Calculated properties

With r²SCAN+rVV10, we obtain for MnAu2Ga (Fm-3m) a total magnetic moment per atom of 1.03 μB per atom.

Measurements on Mn2CoSn (F-43m) find a saturation moment per atom of 0.745 μB (polycrystal, 5 K, SQUID). Calculations on Mn2CoSn (F-43m) with WC yield a total magnetic moment per atom of 1.90 μB per atom.

With r²SCAN+D3(BJ), we obtain for Rb2LiMoF6 (Fm-3m) (fixed K2LiMoF6 cell) a total magnetic moment per atom of 0.30 μB per atom.

Calculations on MnGaSn (I4mm) (+1% isotropic strain within the (001) plane) with DFT-LDA yield a total magnetic moment per atom of 0.00 μB per atom.

Calculations on K2MnF2Cl4 (I4/mmm) with WC yield a total magnetic moment per atom of 0.33 μB per atom.

With GGA-PBEsol, we obtain for Ti2CoH2 (I4/mmm) a total magnetic moment per atom of 0.15 μB per atom.

Experiment gives Co (P63/mmc) a saturation moment per atom of 1.71 μB (hcp). With rMS-RPBEl, we obtain for hcp Co a total magnetic moment per atom of 1.67 μB per atom.

With LDA+U, we obtain for ScMn2Si2 (I4/mmm) a total magnetic moment per atom of 0.62 μB per atom.

Calculations on Co4Ni5 (I4/mmm) with HSE yield a total magnetic moment per atom of 1.30 μB per atom.

Calculations on KVI3 (P63/mmc) with HSE (remark: not the ground state) yield a total magnetic moment per atom of 0.60 μB per atom.

With GGA-PBEsol, we obtain for VCrPt4 (Pmmm) a total magnetic moment per atom of 0.12 μB per atom.

Calculations on Ni7Ge (Fm-3m) ((001) biaxial strain, ε∥ = +3.6%, ε⊥ = 0) with optB88-vdW yield a total magnetic moment per atom of 0.32 μB per atom.

With GGA-PBEsol, we obtain for MgScCoNi3 (R3m) a total magnetic moment per atom of 0.19 μB per atom.

Calculations on Ba3Mn2O8 (R-3m) with PBEsol+SOC yield a total magnetic moment per atom of 0.31 μB per atom.

Experiment gives NbCo3 (C15, Fd-3m) a saturation moment per atom of 0.128 μB. With MS0, we obtain for NbCo3 (Fmmm) a total magnetic moment per atom of 0.84 μB per atom.

Calculations on Ba2CrNbS4O2 (I4/mmm) with HISS (remark: not the ground state) yield a total magnetic moment per atom of 0.30 μB per atom.